Calculated properties

MACE-MPA-0 (machine-learned potential) run on ScInS3, sheet, on the lattice of ScInSe3 (remark: without LO-TO splitting) finished: top zone-centre optical mode = 395 1/cm
PET-OMAD-S (machine-learned potential) run on PdTe2 (palladium ditelluride) (Pa-3, cubic) (remark: without LO-TO splitting) finished: top zone-centre optical mode = 170 1/cm
RPBE run on Pb2ZnSTe2 (P3m1, trigonal) (remark: without LO-TO splitting) finished: top zone-centre optical mode = 209 1/cm
PET-OMat-S+D3(BJ) (machine-learned potential) run on Ge3Si3N8 (P-6, hexagonal) (remark: without LO-TO splitting) finished: top zone-centre optical mode = 979 1/cm
DFT (PBEsol) run on rock-salt tin telluride (remark: doubtful; without LO-TO splitting) finished: top zone-centre optical mode = 28 1/cm; vs experimental value: zone-centre TO phonon 3.2 meV (rock salt, 4 K)
PET-OMAD-S+D3(BJ) (machine-learned potential) run on GeO2 (germanium dioxide) (I41/amd, tetragonal) (remark: without LO-TO splitting) finished: top zone-centre optical mode = 803 1/cm; vs experimental value: GeO2 (rutile-type, P42/mnm): highest zone-centre phonon 873 cm⁻¹ (300 K, micro-Raman spectroscopy)
SevenNet-l3i5 (machine-learned potential) run on LiCuHf4S8 (F-43m, cubic) (remark: without LO-TO splitting) finished: top zone-centre optical mode = 414 1/cm
DFT (PBE) run on Cs2MoNaF6 (Fm-3m, cubic) (remark: without LO-TO splitting) finished: top zone-centre optical mode = 481 1/cm
DFT (LDA) run on hcp iridium (remark: without LO-TO splitting) finished: top zone-centre optical mode = 210 1/cm
PET-OMat-S (machine-learned potential) run on MgSiAs2 (magnesium silicon arsenide) (Pna21, orthorhombic) (remark: without LO-TO splitting) finished: top zone-centre optical mode = 391 1/cm
DFT (PBE) run on Sc2GaN3 (P-3m1), -2.25% biaxial strain in the (0001) plane, other dimensions held (remark: without LO-TO splitting) finished: top zone-centre optical mode = 668 1/cm
PET-OMat-S (machine-learned potential) run on CoCuAl2 (Pmc21, orthorhombic) (remark: without LO-TO splitting) finished: top zone-centre optical mode = 437 1/cm
MACE-MPA-0 (machine-learned potential) run on PbSiGe2 (P3m1, trigonal) (remark: without LO-TO splitting) finished: top zone-centre optical mode = 323 1/cm
PET-MAD-S 1.6+D3(BJ) (machine-learned potential) run on ZrTiO4 (Cmmm), +1.5% uniaxial strain along [001] (remark: without LO-TO splitting) finished: top zone-centre optical mode = 800 1/cm; vs experimental value: unstrained ZrTiO4 (zirconium titanate, Zr/Ti disordered, Pbcn): highest zone-centre phonon 790 cm⁻¹ (powder, Raman spectroscopy)
DFT (PBEsol) run on GeTi2SnO6 (P4/mmm, tetragonal) (remark: without LO-TO splitting) finished: top zone-centre optical mode = 766 1/cm
MACE-MPA-0 (machine-learned potential) run on ZrNb5C6 (C2/m) (remark: without LO-TO splitting) finished: top zone-centre optical mode = 638 1/cm
DFT (PBEsol) run on GaAl2N3 (P3m1, trigonal), constrained to the ScAl2N3 lattice (remark: without LO-TO splitting) finished: top zone-centre optical mode = 692 1/cm
DFT (LDA) run on MoTaS4 (P-6m2, hexagonal) (remark: without LO-TO splitting) finished: top zone-centre optical mode = 454 1/cm
MACE-MPA-0+D3(BJ) (machine-learned potential) run on PbTi2SnO6 (P4/mmm, tetragonal) (remark: without LO-TO splitting) finished: top zone-centre optical mode = 741 1/cm
MACE-MPA-0 (machine-learned potential) run on InGaPSb (R3m), -0.75% biaxial strain in the (0001) plane (remark: without LO-TO splitting) finished: top zone-centre optical mode = 320 1/cm
DFT (LDA) run on alpha-gallium oxide (R-3c, rhombohedral) (remark: without LO-TO splitting) finished: top zone-centre optical mode = 694 1/cm; vs experimental value: Ga2O3 (corundum, R-3c): highest zone-centre phonon 686.7 cm⁻¹ (film, Raman scattering)
PET-OMAD-S (machine-learned potential) run on Ag6PAs (P4/mmm, tetragonal) (remark: without LO-TO splitting) finished: top zone-centre optical mode = 163 1/cm
DFT (PBEsol) run on MgCd2SeTe2 (P3m1), -1.6% uniaxial strain along [1-100] (remark: without LO-TO splitting) finished: top zone-centre optical mode = 247 1/cm
PBE+D3 run on wurtzite aluminum phosphide (P63mc, hexagonal), under an applied pressure of 1 GPa (remark: without LO-TO splitting) finished: top zone-centre optical mode = 441 1/cm
MACE-MPA-0 (machine-learned potential) run on Y2SiWO8 (I-4) (remark: without LO-TO splitting) finished: top zone-centre optical mode = 874 1/cm
MACE-MPA-0 (machine-learned potential) run on Sb2InP3 (P-6m2) (remark: without LO-TO splitting) finished: top zone-centre optical mode = 222 1/cm
DFT (LDA) run on cubic K3Bi (Fm-3m) (remark: without LO-TO splitting) finished: top zone-centre optical mode = 118 1/cm
SevenNet-l3i5+D3(BJ) (machine-learned potential) run on GdOBr (gadolinium oxybromide) (P4/nmm, tetragonal), (001) plane strained biaxially by -3% (remark: without LO-TO splitting) finished: top zone-centre optical mode = 529 1/cm
DFT (PBE) run on wurtzite zinc sulfide (remark: without LO-TO splitting) finished: top zone-centre optical mode = 321 1/cm; vs experimental value: ZnS (F-43m): highest zone-centre phonon 277 cm⁻¹ (Raman scattering at room temperature)
PBE+D3(BJ) run on CsCl-type CaTl (remark: without LO-TO splitting) finished: top zone-centre optical mode = 138 1/cm
DFT (PBEsol) run on CaGa2 (P63/mmc, hexagonal), (0001) plane strained biaxially by +1% (remark: without LO-TO splitting) finished: top zone-centre optical mode = 238 1/cm
PBE+D3(BJ) run on HfZrSe4 (C2/m), +1.5% biaxial strain in the (100) plane, other dimensions held (remark: without LO-TO splitting) finished: top zone-centre optical mode = 229 1/cm